Calculated properties

* W2Se3Te in P-6m2, neutral W vacancy (site 3 of 3), 36-atom cell: DFT-LDA net μ_spin per cell 0.000 μ_B, maximum site-projected spin moment 0.000 μ_B
* pyrochlore-type Sc₂Si₂O₇: r²SCAN volume per atom 9.1 A^3/atom [measured: Sc2Si2O7 (C2/m): volume = 11.47 Å³/atom (diffraction)]
* LaCoC in P42/mmc, neutral H interstitial, 24-atom cell: r²SCAN density of states N(E) averaged over approximately EF ± 0.4 eV 0.593 states/eV per atom
* ikunolite (Bi4S3) in R-3m, Te substituting for S (6-fold site), 1 in 12: OFR2 density of states N(E) averaged over approximately EF ± 0.4 eV 0.193 states/eV per atom